DFT results

FeCoB2 [Amm2] by DFT-PBEsol => density of states within about 0.2 eV of the Fermi energy 0.647 states/eV per atom, average electron speed at the Fermi level 2.037 10⁵ m/s, spin polarisation in the vicinity of the Fermi level -33.01 %, maximum local spin moment 0.977 Bohr magnetons
NiFe4 [Fmmm, No. 69], (001)-plane biaxial strain: -2% by DFT (LDA) => density of states within about 0.2 eV of the Fermi energy 0.976 states/eV per atom, spin polarisation in the vicinity of the Fermi level -2.73 %, maximum local spin moment 2.457 Bohr magnetons
PdFe2Ru [P4/mmm, No. 123] by SCAN (remark: not the ground state) => density of states within about 0.2 eV of the Fermi energy 1.070 states/eV per atom, average electron speed at the Fermi level 2.484 10⁵ m/s, spin polarisation in the vicinity of the Fermi level -46.83 %, maximum local spin moment 3.295 Bohr magnetons
L12 GaFe3 by DFT-PBEsol => density of states within about 0.2 eV of the Fermi energy 0.517 states/eV per atom, average electron speed at the Fermi level 2.614 10⁵ m/s, spin polarisation in the vicinity of the Fermi level -10.66 %, maximum local spin moment 2.303 Bohr magnetons; vs measured: GaFe3 (Fm-3m): ordered moment 2.5 μB (for Fe)